Calculated properties

When BiIn3Te6 in R3m is calculated with rVV10, the cell volume per atom is 33.2 Å3/atom. When orthorhombic Mg2GaSi in #38 (uniaxially strained by -2.25% along [100], zero transverse strain) is calculated with r2SCAN+SOC, the theoretical band-gap energy is 0.00 eV. When tetragonal K2AlGaSe4 in #82 is calculated with LAK, the orientationally averaged effective hole mass (harmonic average) is 0.755 m_e and the enthalpy of mixing ΔH_mix from the I-42d end members KGaSe2 and KAlSe2 is 0.279 meV per atom. We ran hybrid DFT (HSE06) on tetragonal Ga7PAs6 in #119 and found that its theoretical band-gap energy is 1.45 eV. We ran HSE06+D3(BJ) on trigonal Bi4S4ICl3 in #156 and found that its cell volume per atom is 28.2 Å3/atom. When Mg2Si2P2SbAs in P1 is calculated with rMS-RPBEl, the formation energy is -0.30 eV atom⁻¹. Measurements on Hg2GeTe4 (I-4) find a band gap of 0.4 eV (polycrystal, Goldsmid-Sharp estimate from the measured Seebeck maximum). When tetragonal Hg2GeTe4 in #121 is calculated with DFT-PBEsol, the theoretical lowest direct band-gap energy E_dir is 0.345 eV. When Al5PAsSb3 in R3m is calculated with hybrid DFT (HSE06), the theoretical lowest direct band-gap energy E_dir is 1.038 eV and the orientationally averaged effective hole mass (harmonic average) is 0.239 m_e. When Cs2RbTlCl4 in I4/mmm (-1% uniaxial strain along [001]) is calculated with PBEsol+D3(BJ), the wavenumber of the lowest-lying optical phonon at the Brillouin zone centre (negative if imaginary) is -31.34 cm⁻¹. We ran hybrid DFT (HSE06) on rhombohedral MgCrH6 in #148 and found that its electronic DOS in a window of about ±0.2 eV centered on the Fermi energy is 0.059 states/eV per atom, its spin polarization ratio near the Fermi energy is 2.07 % and its maximum local spin moment is 2.913 Bohr magnetons. We ran DFT (r2SCAN) on orthorhombic LaAg2ZnIn in #63 and found that its formation energy is -0.32 eV atom⁻¹. We ran DFT-PBEsol on orthorhombic Hg3ZnSe2Te2 in #25 (remark: without LO-TO splitting) and found that its top zone-centre optical mode is 183 cm⁻¹. We ran DFT (r2SCAN) on tetragonal CuAuSn2Sb2 in #115 (remark: doubtful) and found that its maximum zone-centre vibrational frequency of the computational cell is 128.6 cm⁻¹. When tetragonal Ba4SSe3 in #123 is calculated with BLYP, the theoretical band-gap energy is 2.49 eV. We ran hybrid DFT (HSE06) on monoclinic MnTe5 in #10 and found that its cell volume per atom is 31.3 Å3/atom. We ran DD-PBE0 on InGa2P3 in P3m1 (+1.6% biaxial strain in the (0001) plane, other dimensions held) and found that its theoretical lowest direct band-gap energy E_dir is 1.300 eV. We ran rVV10 on tetradymite (Bi2Te2S) (uniaxial [11-20] strain of -3%) (remark: without LO-TO splitting) and found that its top zone-centre optical mode is 187 cm⁻¹. We ran DFT (r2SCAN) on monoclinic K3NaC4N4 in #6 and found that its mass density is 0.947 g/cm³, its average nearest-neighbor distance is 1.675 Å, its length of lattice vector a is 8.969 Å, its cell parameter along the b axis is 4.733 Å, its unit cell dimension c is 10.10 Å and its conventional unit-cell parameter β is 92.86 deg. We ran rMS-RPBEl on Y3InN in Pm-3m (on the lattice of Sc3InN) and found that its electronic DOS in a window of about ±0.2 eV centered on the Fermi energy is 0.296 states/eV per atom. When tetragonal TiPd5Si4 in #123 is calculated with HSEsol, the net spin moment is 0.12 Bohr magnetons per atom. We ran DFT (r2SCAN) on trigonal Cd4Zn2Se5Te in #156 (1.5 GPa) and found that its cell volume per atom is 27.0 Å3/atom. When tetragonal CuAu2InSb2 in #115 (constrained to the AgAu2InSb2 lattice) is calculated with hybrid DFT (HSE06), the theoretical band-gap energy is 0.00 eV. When cubic spinel Ge3N4 (uniaxial [001] strain of -1%) is calculated with Hartree-Fock, the theoretical band-gap energy is 10.94 eV. We ran DFT (r2SCAN) on hexagonal PtNiGa in #194 and found that its cell volume per atom is 13.1 Å3/atom.